Formula & Space group & Case & Functional & Remark & Volume [Å³/atom] & experiment \\
\hline
Mg2CuGaSe4 & I-4 & at 4 GPa & r2SCAN & - & 22.6 & - \\
SrMoO$_4$ & I4/mcm & - & PBEsol & - & 14.3 & SrMoO4 (I41/a): volume = 14.64 Å³/atom (298 K, diffraction) \\
RbYS$_2$ & R-3m & - & PBEsol & - & 26.4 & volume = 26.95 Å³/atom (302 K, diffraction) \\
Sr$_4$Ir$_4$Ga$_2$SiGe & I4mm & - & PET-OMat-S (machine-learned potential) & - & 23.8 & - \\
Sn$_2$C$_3$ & Imma & - & HSE06+D3(BJ) & doubtful: it relaxed to a cell whose proportions differ from the given one's by over 8% & 17.1 & - \\
ZrCoSi & Pnma & +1.5% biaxial strain in the (100) plane & HISS & - & 14.7 & - \\
RhBO3 & R-3c & - & TM & - & 9.1 & - \\
Ag$_2$Hg$_2$TiS$_4$ & I-42m & - & PBEsol & - & 21.4 & - \\